{"formula": "kyanite (Al₂SiO₅)", "case": "+3% axial strain along [001] at fixed cross-section", "xc": "PBEsol", "hole effective mass mh* harmonically averaged over directions [m₀]": 2.417, "energy relative to the unstrained structure [meV per atom]": 8.224, "uniaxial normal stress (compression negative) [GPa]": 9.753}
{"formula": "ZrVS₄", "sg": "P6̄m2, No. 187", "case": "biaxially strained by +0.5% in the (0001) plane", "xc": "PBE+D3(BJ)", "atomic volume [Å³/atom]": 19.2}
{"formula": "GeSi3", "sg": "P2/m", "xc": "HSE06", "calculated direct band gap [eV]": 1.173}
{"formula": "rock-salt YAs", "sg": "Fm-3m", "xc": "LDA", "density of electronic states g(E) within roughly 0.2 eV on either side of the Fermi level [states/eV per atom]": 0.115}
{"formula": "PbSiGe₂", "sg": "Pmm2, No. 25", "xc": "PBE", "atomic volume [Å³/atom]": 27.2}
{"formula": "ScFe5", "sg": "P6/mmm", "case": "at 4 GPa", "xc": "PBE", "dilatation ΔV/V [%]": -2.648}
{"formula": "hcp lanthanum metal", "sg": "P6₃/mmc, No. 194", "case": "biaxially strained by +0.8% in the (0001) plane", "xc": "PBEsol", "atomic volume [Å³/atom]": 34.9, "lab value": "unstrained La (Fm-3m): volume = 37.13 Å³/atom (diffraction)"}
{"formula": "In₆P₃As₂Sb", "sg": "P4̄m2, No. 115", "xc": "PET-OMAD-S (machine-learned potential)", "GH [GPa]": 25.13, "Young's modulus (Voigt–Reuss–Hill average) [GPa]": 65.46, "elastic constant C11 [GPa]": 93.70, "elastic constant C12 [GPa]": 26.85, "elastic constant C13 [GPa]": 44.43, "elastic constant C33 [GPa]": 77.49}
{"formula": "Ta₃RuCo₂Si₃", "sg": "Pmma, No. 51", "xc": "PBE", "maximum atom-resolved spin moment [Bohr magnetons]": 0.510}
{"formula": "La₄InSnSi₄", "sg": "P4/m, No. 83", "xc": "SevenNet-0 (machine-learned potential)", "formation enthalpy [eV per atom]": -0.73}
{"formula": "SrSc2SnO6", "sg": "R32", "case": "at 8 GPa", "xc": "GW (G₀W₀@PBE)", "calculated energy gap [eV]": 2.47}
{"formula": "BaAg₂SnS₄", "sg": "I222, No. 23", "case": "[100]–[010] shear strain: +6.75%", "xc": "PBE", "me* [m₀]": 0.33}
{"formula": "InSc₅N₆", "sg": "P6̄m2, No. 187", "xc": "PBEsol", "frequency of the lowest Γ-point optical mode (negative values denote imaginary frequencies) [cm-1]": 106.6}
{"formula": "ZrTa2Mo3C6", "sg": "P2/m", "xc": "PBEsol", "atomic volume [Å³/atom]": 10.8}
{"formula": "B₂AsSb", "sg": "Pmm2, No. 25", "xc": "PBEsol", "formation enthalpy [eV per atom]": 0.22}
{"formula": "ordered Mg₀.₅Cd₀.₅CoO₂", "sg": "Pm, No. 6", "xc": "PET-OMat-S (machine-learned potential)", "remark": "not the ground state", "atomic volume [Å³/atom]": 13.4}